Computed values

## B2 Fe1 V2 in P4/mbm, tetragonal
r2SCAN results
cell volume per atom: 9 Å^3/atom

## O8 Sn7 Zn1 in R3, rhombohedral
HSE06, on the structure from r2SCAN+rVV10 results
electronic contribution to the relative permittivity at the HSE06 level: 5.82

## V7Si2N10 in P63/mmc
r2SCAN results
remark: the magnetic order is undecided
magnetic moment per atom: 0.0 μB/atom

## Lu3As2Se in Immm, (010) surface
r2SCAN results
γ_surf: 0.7 J/m^2

## F2 Xe1 in P63/mmc, hexagonal
HSE06+D3 results
heat of formation: -0.6 eV atom⁻¹
observed: F2 Xe1 (solid, I4/mmm): formation enthalpy = -163 kJ/mol (298 K)

## Cr1 Fe2 O8 Ti2 in Pc, monoclinic
r2SCAN+U results
shear modulus G: 85 GPa
Young modulus: 222 GPa

## As1 Cr1 Hf1 O6 in P-31c, trigonal
r2SCAN+U results
cell volume per atom: 10 Å^3/atom

## rock-salt TiN in Fm-3m, spin-orbit: if heavy
r2SCAN results
r2SCAN logarithmically averaged phonon energy ħω_log, with the spin-orbit coupling correction if any: 33.6 meV
r2SCAN London penetration depth λL in the clean limit, including any SOC correction: 33 nm
ξ0 (clean limit, r2SCAN + any SOC correction): 49 nm
relative spread of the superconducting gap over the Fermi surface (r2SCAN, with any SOC correction): 36 %
λ⟨ω²⟩ (r2SCAN, with any SOC correction): 1271 meV²

## CsKSb in R-3m
r2SCAN+rVV10 results
maximum directional lattice thermal conductivity at 300 K from the Boltzmann transport equation with r2SCAN: 0.54 W m⁻¹ K⁻¹

## Ba3 In2 O6 in I4/mmm, tetragonal
HSE06 results
heat of formation: -2.2 eV atom⁻¹

## AgCu2PSe4 in Pmn21, (010) surface
r2SCAN results
valence band maximum below the vacuum level: 5.2 eV

## (110)-oriented NbFeSb half-Heusler surface, no spin
r2SCAN results
γ_surf: 2.1 J/m^2

## NbNOF6 in R3, (01-12) surface
r2SCAN+rVV10 results
γ_surf: 0.1 J/m^2

## Se8 Sr1 Ta1 Ti1 Tl5 in P2, monoclinic
r2SCAN+rVV10 results
calculated density: 6.86 g/cm3
signed distance to the hull of all other phases (positive above): 34 meV atom⁻¹
atomization energy per atom: 3.97 eV atom⁻¹

## As1 Bi1 O3 in Cc, monoclinic
r2SCAN+D4 results
magnetic moment per atom: 0.0 μB/atom

## O1 Sb1 Se1 in C2/m, monoclinic
HSE06 results
calculated bandgap energy: 1.0 eV

## Ag2HgGeTe3S in Cm, (110) surface
r2SCAN+rVV10 results
γ_surf: 0.4 J/m^2

## RbCuSe in P-6m2
r2SCAN+rVV10 results
shear modulus G: 25 GPa
Young modulus: 63 GPa

## Fe1 K1 S2 in Pbca, orthorhombic
r2SCAN results
cell volume per atom: 25 Å^3/atom
observed: Fe1 K1 S2 (C2/c): volume = 24.80 Å³/atom (diffraction)

## Co2 Ga1 Ni1 Sn2 in Cmmm, orthorhombic
r2SCAN results
calculated density: 8.24 g/cm3
signed distance to the hull of all other phases (positive above): 66 meV atom⁻¹
atomization energy per atom: 3.99 eV atom⁻¹
DOS at EF: 0.31 per eV per atom

## O1 Zn1 in P63mc, hexagonal, temperature: 300
Boltzmann equation in PET-MAD, on a structure that the potential relaxed and DFT didn't results
average phonon thermal conductivity at 300 K from Boltzmann transport with an ML potential: 54.14 W m⁻¹ K⁻¹
lattice contribution to the thermal conductivity at 300 K, maximum over all directions (Boltzmann transport, machine-learnt potential): 63.23 W m⁻¹ K⁻¹
lowest directional lattice thermal conductivity at 300 K from the Boltzmann transport equation with a machine-learning interatomic potential: 49.59 W m⁻¹ K⁻¹
κL anisotropy (max/min) at 300 K from the phonon BTE with an ML potential: 1.28
MLIP-BTE average κ_lat at 300 K with no isotope scattering: 60.81 W m⁻¹ K⁻¹
mode-averaged relative phonon linewidth ⟨Γ/ω⟩ (MLFF + BTE, 300 K): 0.70 %
observed: O1 Zn1 (wurtzite, P63mc): thermal conductivity = 0.54 W/(cm K), or 54 W/(m K) (approximate value)

## Sr2Y2N3 in R-3m
r2SCAN results
heat of formation: -1.4 eV atom⁻¹

## (101)-oriented Al2 Na4 Nb1 O10 Ta1 surface in Pm, monoclinic
r2SCAN results
γ_surf: 1.2 J/m^2

## As9 Be10 Lu1 Mn4 Si1 in Cm, monoclinic
r2SCAN results
calculated bandgap energy: 0.2 eV